Computed values

crystal	space group	system	functional	remark	result	observed
In3AlP2As2	P3m1	-3% uniaxial strain parallel to [1-100]	RS-DDH+SOC	-	computed lowest direct bandgap 0.851 eV	-
CdZn3Te2Se2	Pmm2	-	DFT-r2SCAN	-	highest zone-center phonon frequency of the computed cell 207.8 cm-1; E_mix (ref. CdZn3Se4 and CdZn3Te4, both Pmm2) 19.47 meV per atom	-
HfCuSn	P4/nmm	-	SevenNet-l3i5 (machine-learned potential)	doubtful: it relaxed to a cell whose proportions differ from the given one's by over 8%	lowest Γ-point phonon frequency excluding acoustic modes (imaginary reported as negative) 44.15 cm-1	-
Ba2AgAuSb2	Pc	+1% uniaxial strain along [100]	SevenNet-0 (machine-learned potential)	-	lowest Γ-point phonon frequency excluding acoustic modes (imaginary reported as negative) 28.21 cm-1	-
TaRuAs	F-43m	-	DFT-PBEsol	-	lowest Γ-point phonon frequency excluding acoustic modes (imaginary reported as negative) 180.7 cm-1; birefringence (ne − no) 0.000	-
ordered Hg0.375Zn0.625S	P3m1	-	DFT-r2SCAN	-	mean atomic volume 21.8 A^3/atom	-
strontium disilicide (SrSi2)	P63mc	-	WC	-	computed bandgap 0.00 eV	SrSi2 (P4132): band gap 0.04 eV (infrared optical conductivity)
PdAuIn4	P4/mmm	-	DFT-PBEsol	-	bulk modulus K 82 GPa	-
Cs2AgAuTe2	Amm2	-	HSE12s	-	mean atomic volume 37.6 A^3/atom	-
InAlPSb	P2221	-	GAM	-	electron effective mass m* 0.07 m₀	-
TiNbMoN3	Cm	-	DFT-PBEsol	-	isotropic aggregate VP 9.129 km s⁻¹; vt (polycrystal) 5.459 km s⁻¹; elastic Debye temperature θD 835.9 K	-
Hf2SnS3Se3	P3m1	+3% biaxial strain in the (0001) plane	HSE06+D3(BJ)	-	computed lowest direct bandgap 1.935 eV; strain-induced change in total energy 19.25 meV per atom; average in-plane stress (σxx + σyy)/2 (tensile > 0) 4.487 GPa	-
ordered Sn0.5Si0.5C	Cm	-	BEEF-vdW	-	formation enthalpy 0.63 eV atom⁻¹	-
CuAl5	Pmmm	fixed AgAl5 cell	mBEEF	-	computed bandgap 0.00 eV	-
CoPtF6	R-3	biaxially strained by +0.8% in the (10-10) plane	DFT-r2SCAN	doubtful: two programs disagree under PBEsol	computed bandgap 1.38 eV	-
Al2GaPO7	Cm	-	DFT-PBEsol	-	average ε∞ 3.121; direction-averaged n(0) 1.767	-
SrSnP	P4/nmm	-	DFT-HSE06	-	mean atomic volume 28.5 A^3/atom	-
Mn3HgS2Te2	P3m1	-	DFT-r2SCAN	not the ground state; without LO-TO splitting	highest phonon wavenumber at q = 0 (without LO–TO splitting) 300 cm-1	-
Mn6Al2GaSi3	Immm	-	DFT-PBEsol	-	formation enthalpy -0.28 eV atom⁻¹	-
BaHfV2O8	P-3m1	-	DFT-PBEsol	doubtful	orientationally averaged effective hole mass (harmonic average) 2.126 m₀	-
WNi4	I4/m	-	BEEF-vdW	-	mean atomic volume 11.9 A^3/atom	volume 11.67 Å³/atom (diffraction)
Ba4N2HI	R-3m	-	DFT-PBEsol	-	lowest Γ-point phonon frequency excluding acoustic modes (imaginary reported as negative) 21.47 cm-1	-
MgLa2HfO6	R3	-	MACE-MPA-0 (machine-learned potential)	-	lowest Γ-point phonon frequency excluding acoustic modes (imaginary reported as negative) 71.31 cm-1	-
Ca3Hf2ZrN6	C2/m	-	DFT-r2SCAN	-	orientationally averaged effective hole mass (harmonic average) 0.403 m₀; highest zone-center phonon frequency of the computed cell 626.9 cm-1; E_mix (ref. CaHfN2 and CaZrN2, both R-3m) 0.782 meV per atom	-